DFT results

Formula & Symmetry & Case & experimental value & Theory & Remark & Result \\
\hline
trigonal GaAlCO & #156 & +3.6% uniaxial strain along [0001] & - & GGA-PBEsol & without LO-TO splitting & highest-frequency Γ mode without LO–TO splitting 661 cm-1 \\
vacancy-ordered double perovskite cesium tellurium chloride & #225 & -2.4% uniaxial strain along [110] & - & LDA & - & calculated smallest direct gap 2.759 eV \\
trigonal ordered Ga₀.₅Al₀.₅N & #156 & - & - & WC & - & calculated energy gap 2.81 eV \\
trigonal Zr₂HfO₆ & #164 & at 2.5 GPa & - & AM05 & - & me* 0.85 m0 \\
tetragonal Ir₂Cu & #139 & - & - & MACE-MPA-0 (machine-learned potential) & - & mean atomic volume 13.8 Å^3/atom \\
trigonal SnTiS₂Se₂ & #156 & +1% biaxial strain in the (0001) plane & - & GW (G0W0 from PBE) & - & calculated energy gap 0.92 eV \\
Ti2VCN2 & C2/m & -1.5% biaxial strain in the (100) plane & - & GGA-PBEsol & - & maximum first-shell bond length around titanium 2.103 angstrom; out-of-plane strain ε⊥ for the (100) orientation 1.001 % \\
YSiGeNbS8 & I-4m2 & - & - & LDA & - & calculated smallest direct gap 0.786 eV \\
monoclinic InGa₂N₃ & #8 & +2% biaxial strain in the (100) plane, other dimensions held & - & GFN1-xTB (tight binding) & - & strain energy 7.501 meV per atom; mean biaxial stress (tension positive) 4.020 GPa \\
tetragonal Mn₃Fe₃GaGe & #99 & - & - & r²SCAN & doubtful: it includes the strain energy of another functional's geometry & ΔHf -0.06 eV per atom \\
BaAl2TiO6 & R32 & - & - & r²SCAN & - & me* 1.08 m0 \\
orthorhombic ordered CdSn₀.₅Ge₀.₅As₂ & #42 & - & - & PET-OMat-S (machine-learned potential) & - & mean atomic volume 28.0 Å^3/atom \\
monoclinic IrCoNi₂Si₄ & #6 & +2.4% biaxial strain in the (001) plane & - & GFN1-xTB (tight binding) & doubtful: it relaxed to a cell whose proportions differ from the given one's by over 8% & mean atomic volume 14.1 Å^3/atom \\
orthorhombic WHfSi₂O₈ & #44 & - & - & LDA & doubtful: the gap is so narrow that the bands may be crossed or inverted & calculated energy gap 0.11 eV \\
Ga2AsBi & P-4m2 & - & - & r²SCAN & - & density of states N(E) averaged over approximately EF ± 0.2 eV 0.381 states/eV per atom \\
Sn & Pm-3m & - & Sn (I41/amd): volume 27.06 Å³/atom (298 K, diffraction) & GGA-PBE & - & mean atomic volume 29.5 Å^3/atom \\